DFT results

Measurements on C (Fd-3m) find a volume of 5.67 Å³/atom (293 K, diffraction). Within LDA, C (space group R-3m) is found to have a V/N of 8.7 A^3/atom.